First-principles data

Crystal & Symmetry & Case & Method & Result & experimental value \\
\hline
Na₄TeO₅ & C2/c & - & GGA-PBE & net magnetic moment 0.00 μB/atom & - \\
sodium tricyanomethanide & P6₃/mmc & spin-restricted & r²SCAN & density 2.42 g/cm³; cohesive energy 5.72 eV/atom & - \\
manganese selenide & P4̄3m & - & r²SCAN & formation energy -0.74 eV/atom & MnSe (Fm-3m): formation enthalpy -160 kJ/mol (powder, vapour decomposition) \\
Ca2Ir3Al & R-3m & - & r²SCAN & volume 17.8 Å³/atom & - \\
CsAgPO₄ & Cmme & - & HSE & volume 18.0 Å³/atom & - \\
manganese(III) fluoride & Pnma & - & r2SCAN+U & calculated least direct gap 0.61 eV & - \\
Sc₂Al & P6̄2c & - & r²SCAN & bulk modulus 72 GPa; shear modulus 45 GPa; Young's modulus 113 GPa & - \\
KAu₃Te₂ & P3̄m1 & - & r²SCAN & density 7.42 g/cm³; energy above competing phases 31 meV/atom; cohesive energy 3.00 eV/atom & - \\
ZnCo(SeO₃)₂ & P2₁ & - & r2SCAN+U & net magnetic moment 0.00 μB/atom & - \\
RhPdAs & P6̄2m & - & r²SCAN & net magnetic moment 0.00 μB/atom & - \\
aluminum metaborate & P3̄1m & - & r2SCAN+rVV10 & net magnetic moment 0.00 μB/atom & - \\
rhombohedral LaOF & R-3m & - & r²SCAN & volume 15.9 Å³/atom & volume 15.96 Å³/atom (diffraction) \\